{"compound": "lanthanum hexaboride (LaB6)", "space_group": "Pm-3m, no. 221", "method": "PBEsol", "remark": "without LO-TO splitting", "maximum zone-center phonon frequency (no LO-TO splitting) [1/cm]": 1292, "lab value": "highest zone-centre phonon 1262 cm⁻¹ (single crystal, A1g mode, highest of the Raman-active modes, Raman scattering)"}
{"compound": "Al6P2As3Sb", "space_group": "Cm", "system": "+1.6% uniaxial strain along [001], other dimensions held", "method": "PET-MAD-S 1.6 (machine-learned potential)", "remark": "without LO-TO splitting", "maximum zone-center phonon frequency (no LO-TO splitting) [1/cm]": 388}
{"compound": "hexagonal cadmium selenide", "system": "uniaxial ε_[0001] = +1%, ε⊥ = 0", "method": "PBE", "remark": "without LO-TO splitting", "maximum zone-center phonon frequency (no LO-TO splitting) [1/cm]": 170}
{"compound": "SiGe", "space_group": "P3m1", "method": "PET-OMat-S (machine-learned potential)", "remark": "without LO-TO splitting", "maximum zone-center phonon frequency (no LO-TO splitting) [1/cm]": 468, "lab value": "Si0.5Ge0.5 (diamond-type random alloy, Fd-3m): highest zone-centre phonon 490 cm⁻¹ (film, 300 K, Raman scattering)"}
{"compound": "HfMoO5", "space_group": "C2/m, no. 12", "system": "-2.4% uniaxial strain parallel to [100]", "method": "PET-OMat-S (machine-learned potential)", "remark": "without LO-TO splitting", "maximum zone-center phonon frequency (no LO-TO splitting) [1/cm]": 917}
{"compound": "cubic cadmium fluoride", "method": "r2SCAN", "remark": "without LO-TO splitting", "maximum zone-center phonon frequency (no LO-TO splitting) [1/cm]": 313, "lab value": "highest zone-centre phonon 315 cm⁻¹ (300 K, Raman scattering)"}
{"compound": "NiSb2", "space_group": "Pnnm", "system": "+0.8% biaxial strain in the (010) plane", "method": "PBEsol", "remark": "without LO-TO splitting", "maximum zone-center phonon frequency (no LO-TO splitting) [1/cm]": 242}
{"compound": "TiTaNbCo9", "space_group": "P4mm, no. 99", "method": "MACE-MPA-0 (machine-learned potential)", "remark": "without LO-TO splitting", "maximum zone-center phonon frequency (no LO-TO splitting) [1/cm]": 272}
{"compound": "InAlN2", "space_group": "P3m1", "system": "at 3 GPa", "method": "PBEsol", "remark": "without LO-TO splitting", "maximum zone-center phonon frequency (no LO-TO splitting) [1/cm]": 725}
{"compound": "SrHfSb2Te2", "space_group": "P4mm, no. 99", "method": "r2SCAN", "remark": "without LO-TO splitting", "maximum zone-center phonon frequency (no LO-TO splitting) [1/cm]": 144}
{"compound": "Ga2PAs", "space_group": "Pmn21, no. 31", "system": "+2% equibiaxial strain in (001)", "method": "GFN1-xTB (tight binding)", "remark": "without LO-TO splitting", "maximum zone-center phonon frequency (no LO-TO splitting) [1/cm]": 310}
{"compound": "LaNi2Ge2", "space_group": "I4/mmm", "method": "LDA", "remark": "without LO-TO splitting", "maximum zone-center phonon frequency (no LO-TO splitting) [1/cm]": 249}
{"compound": "AlLi", "space_group": "P-6m2", "system": "on the lattice of AlZn", "method": "PBEsol", "remark": "without LO-TO splitting", "maximum zone-center phonon frequency (no LO-TO splitting) [1/cm]": 420}
{"compound": "AuAg2Pd3", "space_group": "Amm2, no. 38", "method": "PET-OMat-S (machine-learned potential)", "remark": "without LO-TO splitting", "maximum zone-center phonon frequency (no LO-TO splitting) [1/cm]": 183}
{"compound": "zinc-blende InP", "space_group": "F-43m", "system": "-1% uniaxial strain along [111]", "method": "Vashishta (force field)", "remark": "without LO-TO splitting", "maximum zone-center phonon frequency (no LO-TO splitting) [1/cm]": 325, "lab value": "unstrained InP (zinc blende, F-43m): highest zone-centre phonon 302 cm⁻¹ (confocal micro-Raman)"}
{"compound": "α-Ti", "space_group": "P63/mmc", "system": "+0.75% uniaxial strain along [0001]", "method": "GFN1-xTB (tight binding)", "remark": "without LO-TO splitting", "maximum zone-center phonon frequency (no LO-TO splitting) [1/cm]": 303}
{"compound": "MgBeTe4", "space_group": "P21/c, no. 14", "method": "PET-OMAD-S (machine-learned potential)", "remark": "without LO-TO splitting", "maximum zone-center phonon frequency (no LO-TO splitting) [1/cm]": 299}
{"compound": "CuAu-type InGaP2", "method": "PET-OMat-S (machine-learned potential)", "remark": "without LO-TO splitting", "maximum zone-center phonon frequency (no LO-TO splitting) [1/cm]": 325, "lab value": "InGaP2 (alloy, F-43m): highest zone-centre phonon 372 cm⁻¹ (infrared transmission)"}
{"compound": "2H-tungsten diselenide", "system": "+1% uniaxial strain parallel to [11-20]", "method": "GFN1-xTB (tight binding)", "remark": "without LO-TO splitting", "maximum zone-center phonon frequency (no LO-TO splitting) [1/cm]": 309, "lab value": "unstrained WSe2 (P63/mmc): highest zone-centre phonon 310 cm⁻¹ (resonant Raman scattering)"}
{"compound": "MgCdZn2O4", "space_group": "Amm2, no. 38", "system": "-1.6% uniaxial strain parallel to [010]", "method": "PET-OMat-S (machine-learned potential)", "remark": "without LO-TO splitting", "maximum zone-center phonon frequency (no LO-TO splitting) [1/cm]": 555}
{"compound": "TaRu3N4", "space_group": "P-3m1, no. 164", "method": "PET-OMat-S (machine-learned potential)", "remark": "without LO-TO splitting", "maximum zone-center phonon frequency (no LO-TO splitting) [1/cm]": 549}
{"compound": "Ag3Zn3InSn", "space_group": "Pm, no. 6", "method": "SevenNet-0 (machine-learned potential)", "remark": "without LO-TO splitting", "maximum zone-center phonon frequency (no LO-TO splitting) [1/cm]": 173}
{"compound": "Co6Zn2CSe", "space_group": "P4/mmm, no. 123", "method": "MACE-MPA-0 (machine-learned potential)", "remark": "without LO-TO splitting", "maximum zone-center phonon frequency (no LO-TO splitting) [1/cm]": 916}
{"compound": "hexagonal-diamond germanium", "system": "-1% uniaxial strain parallel to [11-20]", "method": "Tersoff (force field)", "remark": "without LO-TO splitting", "maximum zone-center phonon frequency (no LO-TO splitting) [1/cm]": 336, "lab value": "unstrained Ge (4-layer polytype, P63/mmc): highest zone-centre phonon 299 cm⁻¹ (powder, Raman)"}
{"compound": "WMo3S8", "space_group": "Pmm2, no. 25", "method": "GFN1-xTB (tight binding)", "remark": "doubtful: it relaxed to a cell whose proportions differ from the given one's by over 8%; without LO-TO splitting", "maximum zone-center phonon frequency (no LO-TO splitting) [1/cm]": 429}
{"compound": "GaAlAsSb", "space_group": "P3m1", "method": "PET-OMAD-S (machine-learned potential)", "remark": "without LO-TO splitting", "maximum zone-center phonon frequency (no LO-TO splitting) [1/cm]": 342}
{"compound": "α-PtO2", "space_group": "P-3m1", "method": "PET-MAD-S 1.6+D3(BJ) (machine-learned potential)", "remark": "without LO-TO splitting", "maximum zone-center phonon frequency (no LO-TO splitting) [1/cm]": 566, "lab value": "highest zone-centre phonon 560 cm⁻¹ (α, Eg, highest of Raman-active modes only, Raman scattering)"}
{"compound": "4H-silver", "method": "MACE-MPA-0 (machine-learned potential)", "remark": "without LO-TO splitting", "maximum zone-center phonon frequency (no LO-TO splitting) [1/cm]": 146}
{"compound": "In3P2Sb", "space_group": "I-4m2, no. 119", "method": "MACE-MPA-0 (machine-learned potential)", "remark": "without LO-TO splitting", "maximum zone-center phonon frequency (no LO-TO splitting) [1/cm]": 298, "lab value": "In3P2Sb (alloy, F-43m): highest zone-centre phonon 295 cm⁻¹ (film, room-temperature Raman scattering)"}
{"compound": "Ga4TeSe3", "space_group": "P3m1, no. 156", "system": "-1% equibiaxial strain in (0001)", "method": "PET-MAD-S 1.6+D3(BJ) (machine-learned potential)", "remark": "without LO-TO splitting", "maximum zone-center phonon frequency (no LO-TO splitting) [1/cm]": 307}
{"compound": "A7 antimony", "system": "strained +2.25% in shear between [0001] and [1-100]", "method": "LDA", "remark": "without LO-TO splitting", "maximum zone-center phonon frequency (no LO-TO splitting) [1/cm]": 142, "lab value": "unstrained Sb (A7 (Sb-I), R-3m): highest zone-centre phonon 149.8 cm⁻¹ (300 K, Raman spectroscopy)"}
{"compound": "HgZnS2", "space_group": "P3m1, no. 156", "system": "at 3 GPa", "method": "PBEsol", "remark": "without LO-TO splitting", "maximum zone-center phonon frequency (no LO-TO splitting) [1/cm]": 347}